DFT results

With vdW-DF2, we obtain for Mn2BaSb2 (I4/mmm, tetragonal) (remark: in its own antiferromagnetic order) a net magnetic moment of 0.00 μB per atom.

With AM05, we obtain for CdTbCsSe3 (Cmcm, orthorhombic) a formation energy of -1.35 eV per atom.

With HSEsol, we obtain for C1b SnPtMn a net magnetic moment of 1.46 μB per atom. As measured, SnPtMn (F-43m) has a saturation moment per atom of 1.17 μB (ground state).

Calculations on GaTb4SbS9 (Aea2, orthorhombic) (on the r2SCAN structure) with r²SCANh (remark: 4f levels left out) yield a calculated least direct gap of 3.21 eV. Experimentally, GaTb4SbS9 (Aea2) has a band gap of 2.44 eV (orthorhombic).

With revPBE, we obtain for W2BiErO9 (Pnma, orthorhombic) a volume of 14.4 Å³ per atom. In experiments on it, the volume is 13.79 Å³/atom (293 K, diffraction).

Calculations on rock-salt barium monosulfide (Fm-3m, cubic) with LAK yield a lattice constant a of 6.476 Å. In the lab, BaS (Fm-3m) shows a = 6.39 Å (rock salt).

With GGA-PBE, we obtain for Ga4Pb4GeS12 (P-421c, tetragonal) a calculated least direct gap of 2.46 eV. Experiment gives it a band gap of 2.35 eV (optical spectrum).

With PBE+U, we obtain for tungsten tetrachloride oxide (WOCl4) (I4, tetragonal) (remark: the highest polar mode's) a TO phonon at Γ of 799 cm⁻¹.

Calculations on copper iron disulfide (CuFeS2) (I-42d, tetragonal) with r²SCAN yield a cohesive energy of 4.15 eV per atom.

With r²SCAN0, we obtain for chromium(III) oxide chloride (CrOCl) (Pmmn, orthorhombic) a lattice constant a of 3.183 Å, a lattice constant b of 3.847 Å and a lattice constant c of 8.038 Å. Experimentally, CrOCl (Pmmn) has a = 3.179 Å (on the paper's own axes).

With BLYP, we obtain for caesium bismuth bromide perovskite a lattice constant a of 8.476 Å and a lattice constant c of 10.431 Å. When it is measured, a = 7.969, c = 9.858 Å (trigonal (I), 300 K, powder XRD).

Calculations on chalcopyrite zinc germanium diphosphide (I-42d, tetragonal) with AM05 yield an elastic constant C33 of 128 GPa, an elastic constant C44 of 66.6 GPa and an elastic constant C66 of 66.5 GPa.

With GGA-PBEsol, we obtain for trogtalite (cobalt diselenide) a net magnetic moment of 0.00 μB per atom.

With BLYP, we obtain for C15 Ir2Ho a volume of 18.8 Å³ per atom. As measured, it has a volume of 17.51 Å³/atom (diffraction).

Calculations on lithium trivanadate (LiV3O8) (P21/m, monoclinic) with r²SCAN+D4 (remark: the highest polar mode's) yield a TO phonon at Γ of 1053 cm⁻¹.

Calculations on L12 Ni3Fe (Pm-3m, cubic) with HSE06+D3 yield an elastic constant C33 of 280 GPa, an elastic constant C44 of 163 GPa and an elastic constant C66 of 163 GPa. Experiment gives it a C44 of 124 GPa (298 K).